First-principles data

| Compound | Symmetry | System | Method | Remark | Result | experimental value |
|---|---|---|---|---|---|---|
| α-Li2O | - | -3% equibiaxial strain in (001), other strain components zero | DFT-PBE | - | calculated band gap E_g 5.09 eV | unstrained Li2O (Fm-3m): band gap 8.0 eV (single crystal) |
| CuPt-ordered Ga0.5Al0.5As | - | - | vdW-DF-cx | - | CBM effective mass 0.06 m_e | - |
| beta-cristobalite O2Si | I-42d, tetragonal | - | PET-MAD-S 1.6 (machine-learned potential) | - | V/N 15.0 Å^3/atom | O2Si (P3221): volume 12.57 Å³/atom (diffraction) |
| rhombohedral GeSe | - | - | GW (G₀W₀@PBE) | doubtful: the step to a band edge, which was taken from another method's bands, may not hold here | calculated direct gap E_g,dir 0.270 eV | GeSe (Pnma): smallest direct gap 1.15 eV (single crystal, room-temperature absorption) |